[DFT-r2SCAN] Zr₅Bi (space group No. 12): average volume per atom = 23.4 Å³/atom
[DFT-r2SCAN] L21 Co₂TaGa, no spin: average volume per atom = 12.7 Å³/atom; vs lab value: Co2TaGa (Fm-3m): volume 12.99 Å³/atom (diffraction)
[r²SCAN+U] Ga₇Ti₈RuF₄₈ (space group No. 2): average volume per atom = 12.6 Å³/atom
[DFT-r2SCAN] TaO (space group No. 221): average volume per atom = 12.4 Å³/atom; vs lab value: TaO (Fm-3m): volume 10.50 Å³/atom (diffraction)